Ti2GeSeS4 (P2_1/m)
functional: r²SCAN
V/N: 21.4 Å3/atom

LaAgOTe (P4/nmm)
functional: r2SCAN+rVV10
V/N: 22.0 Å3/atom

OsSiTe (P2_1/c)
functional: r2SCAN+rVV10
V/N: 19.4 Å3/atom

Ta3AlN4 (P6_3/mmc)
functional: r²SCAN
V/N: 10.0 Å3/atom

Na7Cu3HgP4 (P1)
functional: r²SCAN
V/N: 21.5 Å3/atom

BaSiP2 (I-42d)
functional: r2SCAN+rVV10
V/N: 24.4 Å3/atom

HgMoTe2 (P-6m2)
functional: optB86b-vdW
V/N: 26.8 Å3/atom

ZnO (Pbca)
functional: HSE
V/N: 12.5 Å3/atom
observed: ZnO (P63mc): volume 11.80 Å³/atom (diffraction)

RhAl16Cu7Ag8S32 (P-42m)
functional: r2SCANh
V/N: 19.8 Å3/atom

Cd2V2C (P-3m1)
functional: r²SCAN
V/N: 14.6 Å3/atom

ZrFeP (P-62m), no spin
functional: r²SCAN
V/N: 13.9 Å3/atom

AgSbO3 (Pmma)
functional: r²SCAN
V/N: 13.1 Å3/atom
observed: AgSbO3 (Fd-3m): volume 13.44 Å³/atom (298 K, diffraction)

ordered W0.6Mo0.4O3 (Pnma)
functional: r2SCAN+rVV10
V/N: 13.0 Å3/atom

ZnFe2Ti3Mg (Cmmm)
functional: r²SCAN
V/N: 15.1 Å3/atom

Sn6Ga2CdHg2I14Br2Cl8 (P-1)
functional: HSE06+D3
V/N: 34.5 Å3/atom

Ti35CuN36 (P4/mmm)
functional: r²SCAN
V/N: 9.5 Å3/atom

NaSr13Ca27AlP28 (P3), no spin
functional: LAK
V/N: 28.6 Å3/atom

Zr5CTe3 (C2/m)
functional: r²SCAN
V/N: 22.8 Å3/atom

Ba4GeO3 (Cmcm)
functional: r²SCAN
V/N: 24.0 Å3/atom

CaKSb (F-43m)
functional: r2SCAN+rVV10
V/N: 38.5 Å3/atom

SrMg7Zn16N16 (P-3m1)
functional: r2SCANh
V/N: 11.2 Å3/atom

RhFe2BO6 (P2_12_12_1)
functional: r2SCAN+U
V/N: 9.7 Å3/atom

V2TaC2 (R-3m)
functional: r²SCAN
V/N: 11.1 Å3/atom

Os2MgCa3NaSi2 (P4/nmm)
functional: r2SCAN+rVV10
V/N: 24.9 Å3/atom

Mg3BaGeN4 (P-1)
functional: r²SCAN
V/N: 13.6 Å3/atom

BiHf2 (I4/mmm)
functional: r²SCAN
V/N: 22.8 Å3/atom

InZn2LiTe4 (P222_1)
functional: r2SCAN+rVV10
V/N: 30.1 Å3/atom

MoTmO4Br (C2/m)
functional: r²SCAN
V/N: 17.1 Å3/atom

NiCoLi (P-3m1)
functional: r²SCAN
V/N: 11.6 Å3/atom

α-HfNI
functional: HSEsol
V/N: 23.9 Å3/atom

Be6CsSi9P15 (Cmcm)
functional: r2SCAN+rVV10
V/N: 18.2 Å3/atom

Ti4SiB7 (Pmmm)
functional: GGA-PBEsol
V/N: 9.0 Å3/atom